Calculated properties

According to r2SCAN meta-GGA, Sm4Fe3PdO12 (space group P-1) (remark: 4f moments left out) has a magnetic moment of 0.20 μB per atom.
According to r²SCAN+U, orthorhombic LiCrTcO4 (space group No. 36) has a density ρ of 5.12 g cm⁻³ and a decomposition energy (negative if stable) of 12 meV/atom.
At the r²SCAN+U+rVV10 level, O3-CoO2 shows a V/N of 9.9 A^3/atom. In experiments on CoO2 (Cm), the volume is 10.12 Å³/atom (diffraction).
At the r²SCAN+rVV10 level, tetragonal KInAl2Se4 (space group No. 97) shows a V/N of 25.4 A^3/atom.
At the r2SCAN meta-GGA level, trigonal Ca7La2Os (space group No. 164) shows a theoretical bandgap of 0.00 eV.
According to r2SCAN meta-GGA, Heusler ErCu2In (remark: 4f moments left out) has a magnetic moment of 0.00 μB per atom.
According to r2SCAN meta-GGA, tetragonal UNiAs2 (space group No. 129) has a density ρ of 10.14 g cm⁻³, a decomposition energy (negative if stable) of 14 meV/atom, an energy of cohesion of 4.73 eV per atom and a DOS at EF of 0.58 per eV per atom.
At the r2SCAN meta-GGA level, rhombohedral NaCoAsO4 (space group No. 148) shows a density ρ of 3.86 g cm⁻³, a decomposition energy (negative if stable) of 19 meV/atom and an energy of cohesion of 4.40 eV per atom.